Simulation summary

According to DFT (PBE), a two-dimensional crystal of BiSbTe3 has an EA of 4.43 eV.
According to r2SCAN meta-GGA, the (100) tetragonal NaAlGe surface (P4/nmm, #129) (10.4 Å film) has a mean nearest-neighbor separation of 2.736 angstrom, a vertical distance between the film's topmost and bottommost nuclei of 8.482 angstrom and a shortest nearest-neighbor distance of 2.468 angstrom.
At the DFT (PBE) level, trigonal NiCuAl (P3m1, #156) (remark: doubtful: it includes the strain energy of another functional's geometry) shows an E_form of -0.14 eV atom⁻¹.
According to DFT (PBE), ε-indium sulphide has a unit-cell edge length a of 6.652 angstrom, a c of 17.85 angstrom, a calculated density of 4.746 g/cc, a mean nearest-neighbor separation of 2.588 angstrom and a shortest nearest-neighbor distance of 2.588 angstrom. In experiments on In2S3 (R-3c), a = 6.561, c = 17.57 Å (diffraction). In experiments on In2S3 (β, I41/amd), the density is 4.63 g/cm³ (300 K).